Calculated properties

SCAN predicts that F₃GaNb (space group Pm-3m) has a volume of 15.4 A^3/atom.
LDA+U predicts that I₄MgV (space group C2/m) (uud state) has a highest spin moment of any atom of 2.734 μB and a ΔE vs. the state converged from a ferromagnetic initial guess of 17.31 meV per V atom.
r²SCAN gives AgMgY₂ (space group Ima2) a calculated density of 4.972 g/cm³, an average distance from each atom to its closest neighbor of 3.071 Å, a unit cell dimension a of 7.373 Å, a unit-cell parameter b of 7.836 Å and a unit-cell parameter c of 14.33 Å.
r²SCAN gives Co₄CuPt (space group Pmm2) a volume of 11.8 A^3/atom.
PET-OMat-S (machine-learned potential) gives Ge₂RuTi₂ (space group P4/mbm) a volume of 15.7 A^3/atom.
r²SCAN gives BiNi₂O₈Sb (space group Immm) (using the Fe₂BiSbO₈ cell parameters) a D(E) averaged from about 0.4 eV below to about 0.4 eV above EF of 0.324 states/eV per atom and a highest spin moment of any atom of 0.807 μB.
r²SCAN predicts that Ir₄MgY (space group F-43m) (remark: without LO-TO splitting) has a highest-frequency Γ mode without LO–TO splitting of 248 1/cm.
TASK gives C₅H₃ClN₂O₂ (space group P1) (at 4 GPa) an effective mass of electrons of 1.91 m_0.
GGA-PBEsol predicts that In₂Sr (space group P6/mmm) has a heat of formation of -0.44 eV per atom.
r²SCAN gives Ag₂CuIn₂Ni (space group P3m1) (-3% (0001) biaxial strain) a volume of 16.0 A^3/atom.
r2SCAN+D3(BJ) predicts that O₂Te (space group P-42₁m) (remark: doubtful) has a calculated direct band gap of 4.226 eV. In experiments on O2Te (alpha-O2Te (paratellurite), P41212), the smallest direct gap is 3.79 eV (powder, diffuse reflectance spectroscopy).
PET-OMAD-S (machine-learned potential) gives GaNb₈ (space group I4/mmm) a lowest ω_opt(Γ) (< 0 if imaginary) of 73.53 1/cm.